Computed values

Formula  Space group  Case  Theory  Remark  Result  experiment
Y2HfP3  P-3m1  -  HSE  -  average DOS within approximately ±0.2 eV of the Fermi level 0.215 states/eV per atom; Hill shear modulus 77.39 GPa; Young's modulus (Voigt–Reuss–Hill average) 188.0 GPa; elastic stiffness c11 206.9 GPa; elastic stiffness c12 52.16 GPa; elastic stiffness c13 69.61 GPa  -
NaZnAsO4  I-4  -  r2SCAN-L  -  heat of formation -1.60 eV/atom  -
Li5 Pd1  P-62m  lattice parameters set to Mg5Pd values  HSE  -  lowest optical phonon frequency at Γ (imaginary shown as negative) 68.68 1/cm  -
Ge1 O8 Sn1 Zn4  F-43m  -  r²SCAN  -  CBM effective mass 0.24 m_e  -
TaV5W2  I4/mmm  -  PET-MAD-S 1.6 (machine-learned potential)  -  heat of formation -0.07 eV/atom  -
Cu2HgPbS4  I-42m  -1% biaxial strain in the (001) plane  GGA-PBEsol  -  lowest optical phonon frequency at Γ (imaginary shown as negative) 47.60 1/cm  -
Ag2 Cl6 K1 Y1  R-3  -  HSE06+BSE  -  Eb (lowest direct exciton) 1.270 eV; first bright exciton energy EX 3.680 eV; refractive index at 589 nm including excitonic effects 1.837  -
Al1 As3 B1 Ga1  C2221  -  PET-MAD-S 1.6 (machine-learned potential)  -  heat of formation -0.28 eV/atom  -
MgAl2Te4  R-3m  -  rev-vdW-DF2  -  elastic stiffness c13 10.33 GPa; elastic stiffness c33 40.20 GPa; elastic stiffness c44 9.88 GPa; Poisson's ratio from the Hill-averaged bulk and shear moduli 0.271  -
Cu1 Se2 Zr1  P-3m1  -  r2SCAN-L  -  heat of formation -0.91 eV/atom  -
Co1 Ge1 Mn2  F-43m  uniaxial strain ∥ [001]: -0.75%  GGA-PBEsol  doubtful  cell volume per atom 11.2 A^3/atom  -
Ge1 Mg2 O4  Imma  lattice parameters set to Mg2SiO4 values  HSE  without LO-TO splitting  highest optical phonon frequency at Γ 867 1/cm  unstrained Ge1 Mg2 O4 (Fd-3m): highest zone-centre phonon = 777 cm⁻¹ (powder, Raman)
Mg3 S2 Se4 Zn3  Cm  -  GGA-PBEsol  -  total (electronic + ionic) dielectric constant 8.5  -
Ir1 La1 P1 Si1  P4/nmm  -  HSE  without LO-TO splitting  highest optical phonon frequency at Γ 531 1/cm  -
Sc2HfAg  P4/mmm  -  PET-OMat-S (machine-learned potential)  -  heat of formation -0.13 eV/atom  -
C1 Hf1 N3 Nb3  Pm-3m  -  LDA  -  cell volume per atom 10.6 A^3/atom  -
Be1 S1 Te2 Zn2  P63mc  -  PET-OMAD-S (machine-learned potential)  -  Hill shear modulus 29.95 GPa; Young's modulus (Voigt–Reuss–Hill average) 76.72 GPa; elastic stiffness c11 97.72 GPa; elastic stiffness c12 38.67 GPa; elastic stiffness c13 31.58 GPa; elastic stiffness c33 127.7 GPa  -
As4 Be1 Ge2 Zn1  I-4  -  HSE  -  lowest optical phonon frequency at Γ (imaginary shown as negative) 90.58 1/cm  -
Al1 In1 N2  P3m1  uniaxial strain ∥ [0001]: +0.75%  GGA-PBEsol  -  calculated band gap 0.58 eV  Al0.5In0.5N (alloy, wurtzite, P63mc): optical gap = 2.56 eV (film, sputtered on sapphire, degenerate n-type 10^20-10^21 cm-3, Burstein-Moss shifted)
H4SnNI3  R3  -  HSE  -  lowest optical phonon frequency at Γ (imaginary shown as negative) 32.96 1/cm  -
C2 Cd1 Mg1 N4  R-3m  m/n superlattice, m = 1, n = 1  TASK  -  hole conductivity effective mass (directional harmonic mean) 1.231 m_e  -
Mo1 Nb1 Se1 Te3  P3m1  -  r2SCAN+rVV10  -  lowest optical phonon frequency at Γ (imaginary shown as negative) 21.85 1/cm  -
CuAu-I ordered InGaAs2  P-4m2  +2% uniaxial strain along [001]  GGA-PBEsol  -  calculated band gap 0.00 eV  Ga0.5In0.5As (alloy): band gap = 0.8 eV (polycrystal, 100 K, direct, n = 5e16 to 2.5e18 cm-3, photoconductivity)
Al1 N1  -  -1.2% equibiaxial strain in (10-10)  PET-OMat-S+D3(BJ) (machine-learned potential)  -  cell volume per atom 10.2 A^3/atom  unstrained Al1 N1 (P63mc): volume = 10.43 Å³/atom (diffraction)